Calculated properties

PW91 gives InCuPt2 (space group No. 123) (uniaxially strained by -2% along [100]) (remark: doubtful) a mean Fermi velocity ⟨v_F⟩ of 5.794 10⁵ m/s.

GGA-PBE gives AgP2 (space group P21/c) (+3% shear strain between [001] and [010]) a total energy per atom referenced to zero strain of 2.595 meV per atom and a shear component of the stress tensor of 1.429 GPa.

GGA-PBEsol gives SnZnO3 (space group No. 155) (external pressure of 15 GPa) a volume of 10.6 A^3/atom.

In experiments on AlP (F-43m), the smallest direct gap is 3.6 eV (298 K, at zone centre). HSE06@PBE predicts that zinc-blende AlP (space group F-43m) has a calculated direct gap E_g,dir of 3.960 eV.

GGA-PBE gives TaTiBa2O6 (space group No. 123) an incompressibility of 164 GPa.

PET-MAD-S 1.6 (machine-learned potential) predicts that VTa3S10 (space group No. 25) has a volume of 21.6 A^3/atom.

r²SCAN+rVV10 predicts that monoclinic HfO2 (space group No. 14) ((001) plane strained biaxially by +1.2%) has an average electron effective mass of 1.41 m₀.

GGA-PBE predicts that CuLaS2 (space group No. 14) (+2% [010] uniaxial strain, lateral dimensions fixed) has a m_h* (harmonic average over directions) of 0.513 m₀, a total energy per atom referenced to zero strain of 3.460 meV per atom and a uniaxial stress σ (positive in tension) of 2.556 GPa.

In experiments on HgPSe3 (monoclinic, C2/c), the density is 6.15 g/cm³ (calculated from X-ray cell). PBE+D3(BJ) predicts that HgPSe3 (space group No. 12) has a theoretical density of 6.208 g/cc, an average nearest-neighbor distance ⟨d_NN⟩ of 2.323 angstrom, an a-axis lattice constant of 6.607 angstrom, a b of 11.35 angstrom, a c-axis length of 7.050 angstrom and a conventional-cell β of 108.6 °.

SevenNet-0 (machine-learned potential) predicts that Pt2SbAs (space group P-6m2) has a volume of 19.9 A^3/atom.

PBE+U gives Ni2LiNaO3 (space group No. 19) a max. atomic spin moment m_s of 1.750 Bohr magnetons.

HSE06@PBE gives AlBN2 (space group No. 38) a calculated band-gap energy of 3.70 eV.

rev-vdW-DF2 gives 1T-TaSe2 (space group P-3m1) an electronic DOS in a window of about ±0.2 eV centered on the Fermi energy of 0.515 states/eV per atom and a mean Fermi velocity ⟨v_F⟩ of 5.316 10⁵ m/s.

Tersoff (force field) predicts that wurtzite BeO (space group P63mc) (+3.38% shear strain between [0001] and [11-20]) has a total energy per atom referenced to zero strain of 4.315 meV per atom and a shear component of the stress tensor of 5.489 GPa.

In the lab, unstrained NiF2 (P42/mnm) shows a band gap of 9.0 eV. In the lab, unstrained NiF2 (rutile, P42/mnm) shows an ordered moment of 2 μB (for Ni). HSE predicts that rutile NiF2 (space group P42/mnm) (+1.6% biaxial strain in the (001) plane) has a calculated direct gap E_g,dir of 5.941 eV and a max. atomic spin moment m_s of 1.785 Bohr magnetons.

In experiments on CrPS4 (C2), the volume is 20.16 Å³/atom (diffraction). r²SCAN+rVV10 gives CrPS4 (space group No. 12) a volume of 20.2 A^3/atom.

Measurements on InN (P63mc) find a Debye temperature of 660 K (calorimetric, fit over narrow temperature range, heat capacity Debye fit). GGA-PBE predicts that rock-salt InN has a Debye temperature from elastic wave velocities of 478.6 K.

MACE-MPA-0+D3(BJ) (machine-learned potential) predicts that Zn3BeO4 (space group No. 156) has an enthalpy of formation of -1.78 eV/atom.

Experiment gives PbO (P4/nmm) a band gap of 1.9 eV (tetragonal alpha-PbO, optical measurement). HSE gives α-PbO (space group P4/nmm) a calculated band-gap energy of 1.90 eV.

GGA-PBE gives marcasite FeS2 (space group Pnnm) (+1% biaxial strain in the (001) plane) (remark: doubtful) a m_h* (harmonic average over directions) of 0.874 m₀.

HSE gives ordered Sn0.375Si0.625 (space group No. 215) (external pressure of 2 GPa) a calculated direct gap E_g,dir of 1.118 eV.

r²SCAN gives MgSnCdO3 (space group No. 25) a calculated direct gap E_g,dir of 1.146 eV.

GGA-PBE gives Ba2SrNb3O9 (space group P-3m1) (on the lattice of Ba2SrTi3O9) an average nearest-neighbor distance ⟨d_NN⟩ of 2.165 angstrom and a mean distance d_avg of the 6 nearest atoms from the Nb site of 2.002 angstrom.

GGA-PBE gives Ga8Ni13Ge (space group No. 12) a max. atomic spin moment m_s of 0.000 Bohr magnetons.

Experiment gives GaN (wurtzite, P63mc) a bulk modulus of 195 GPa. GGA-PBEsol predicts that zinc-blende GaN (space group F-43m) has an incompressibility of 188 GPa.

GGA-PBEsol gives NiW3 (space group No. 221) a volume of 14.4 A^3/atom.

rVV10 predicts that ordered W0.5Mo0.5STe (space group No. 187) has an a-axis lattice constant of 3.399 angstrom, a c-axis length of 13.33 angstrom, a theoretical density of 7.462 g/cc, an average nearest-neighbor distance ⟨d_NN⟩ of 2.612 angstrom, a d_min(W–first shell) of 2.743 angstrom and a distance from tungsten to the furthest atom in its first coordination sphere of 2.743 angstrom.

MACE-MPA-0 (machine-learned potential) gives ordered Hf0.5Zr0.5N (space group No. 123) (fixed HfTiN2 cell) an incompressibility of 441 GPa.

r²SCAN+rVV10 gives Cu2YLaSb4 (space group No. 99) (uniaxially strained by -2.4% along [100]) an electronic DOS in a window of about ±0.2 eV centered on the Fermi energy of 0.236 states/eV per atom.

When Ni3V (I4/mmm) at ambient pressure is measured, the volume is 11.31 Å³/atom (diffraction). GGA-PBEsol gives D022 Ni3V (external pressure of 1.5 GPa) a volume of 10.7 A^3/atom.

PBEsol+U gives ordered ZnSe0.5Te0.5 (space group No. 156) ((11-20) plane strained biaxially by -1.5%) a volume of 24.0 A^3/atom.

GGA-PBEsol gives ordered PdGe0.5Si0.5 (space group No. 31) ((100) plane strained biaxially by +1%) a distance from silicon to the furthest atom in its first coordination sphere of 2.857 angstrom and a relative change in the (100) interplanar spacing of -1.763 %.